DFT results

Sr2ZrPbO6 (space group P4mm)
functional: SevenNet-0 (machine-learned potential)
min. optical phonon freq. at Γ (imag. as negative): 25.57 cm^-1

hexagonal close-packed W
functional: PET-OMat-S (machine-learned potential)
min. optical phonon freq. at Γ (imag. as negative): 10.92 cm^-1

CdAl (space group No. 166)
functional: optB88-vdW
remark: doubtful: the k-mesh, or the interpolation on it, may be too coarse
min. optical phonon freq. at Γ (imag. as negative): 38.53 cm^-1

CaCoCO2 (space group No. 123)
functional: CHGNet 0.3.0 (machine-learned potential)
min. optical phonon freq. at Γ (imag. as negative): -350.2 cm^-1

IrO2 (space group Pa-3), -1% biaxial strain in the (111) plane
functional: PBEsol
min. optical phonon freq. at Γ (imag. as negative): 190.1 cm^-1

L12 TiPt3 (space group Pm-3m), +2.4% biaxial strain in the (001) plane
functional: r2SCAN
min. optical phonon freq. at Γ (imag. as negative): 80.54 cm^-1

TiSiO4 (space group No. 65), under biaxial strain of -2.25% in the (010) plane, other dimensions fixed
functional: PBEsol
min. optical phonon freq. at Γ (imag. as negative): 119.6 cm^-1

Sc2GaN3 (space group No. 164)
functional: PBEsol
min. optical phonon freq. at Γ (imag. as negative): 115.8 cm^-1

TaWN2 (space group No. 25)
functional: PBEsol
min. optical phonon freq. at Γ (imag. as negative): 142.6 cm^-1

antiperovskite Sc3InN (space group No. 221)
functional: PBE
min. optical phonon freq. at Γ (imag. as negative): 148.6 cm^-1

Ir3Al (space group No. 221), in the Ir3In lattice
functional: PBEsol
min. optical phonon freq. at Γ (imag. as negative): 70.06 cm^-1

Au2ZnSnS4 (space group No. 121)
functional: PET-OMat-S (machine-learned potential)
min. optical phonon freq. at Γ (imag. as negative): -30.58 cm^-1

lithium niobate-type MgTiO3
functional: MACE-MPA-0 (machine-learned potential)
min. optical phonon freq. at Γ (imag. as negative): 227.1 cm^-1

CoBrCl, sheet
functional: r2SCAN
min. optical phonon freq. at Γ (imag. as negative): 84.98 cm^-1

LaIrP (space group No. 109), -2.25% (110) biaxial strain
functional: rev-vdW-DF2
min. optical phonon freq. at Γ (imag. as negative): 77.95 cm^-1

BaAu5 (space group No. 191)
functional: r2SCAN
min. optical phonon freq. at Γ (imag. as negative): 49.92 cm^-1

Ge3N4 (space group No. 220)
functional: PBEsol
min. optical phonon freq. at Γ (imag. as negative): 141.8 cm^-1
⟨ε∞⟩: 5.753
zero-frequency electronic refractive index (directional average): 2.398
ne − no: 0.000
expt.: Ge3N4 (Fd-3m): refractive index 2.4 (Brillouin scattering combined with laser ultrasonics)

SiO2 (space group No. 227), +0.5% (111) biaxial strain
functional: PET-OMAD-S+D3(BJ) (machine-learned potential)
min. optical phonon freq. at Γ (imag. as negative): -85.72 cm^-1

ScBN2 (space group No. 156)
functional: SevenNet-l3i5 (machine-learned potential)
min. optical phonon freq. at Γ (imag. as negative): 179.7 cm^-1

Ag5CuSn2 (space group No. 25)
functional: PBE
min. optical phonon freq. at Γ (imag. as negative): 50.11 cm^-1

Nb6WC2O5 (space group P3m1)
functional: PET-OMAD-S (machine-learned potential)
min. optical phonon freq. at Γ (imag. as negative): 25.17 cm^-1

InAuAlAs3 (space group No. 8)
functional: PET-OMat-S (machine-learned potential)
min. optical phonon freq. at Γ (imag. as negative): 39.88 cm^-1

ZnGeN2 (space group No. 160), uniaxial strain ε = +2% along [0001]
functional: PBE+D3
min. optical phonon freq. at Γ (imag. as negative): 118.2 cm^-1

In3P2Sb (space group No. 156)
functional: PET-OMAD-S (machine-learned potential)
min. optical phonon freq. at Γ (imag. as negative): 39.40 cm^-1

WMoO6 (space group P4/nmm)
functional: PBE
min. optical phonon freq. at Γ (imag. as negative): -395.6 cm^-1

MnFePtNi5 (space group No. 47)
functional: SevenNet-0 (machine-learned potential)
min. optical phonon freq. at Γ (imag. as negative): 79.85 cm^-1

AuTa (space group No. 123)
functional: CHGNet 0.3.0 (machine-learned potential)
min. optical phonon freq. at Γ (imag. as negative): 69.20 cm^-1

Ta2Cr2CN3 (space group No. 12)
functional: MACE-MPA-0 (machine-learned potential)
min. optical phonon freq. at Γ (imag. as negative): 89.85 cm^-1

AuCl (space group No. 186)
functional: PBE+D3
min. optical phonon freq. at Γ (imag. as negative): -75.55 cm^-1

InGaPAs (space group R3m), +0.75% biaxial strain in the (0001) plane
functional: LDA
min. optical phonon freq. at Γ (imag. as negative): 55.00 cm^-1

ordered AlP0.5As0.5 (space group No. 156), +0.75% (0001) biaxial strain
functional: r2SCAN
min. optical phonon freq. at Γ (imag. as negative): 53.02 cm^-1
⟨ε∞⟩: 7.788
zero-frequency electronic refractive index (directional average): 2.791
ne − no: -0.013

alpha-SnO (space group No. 129), +1.6% (001) biaxial strain
functional: revPBE+D3(BJ)
min. optical phonon freq. at Γ (imag. as negative): 103.2 cm^-1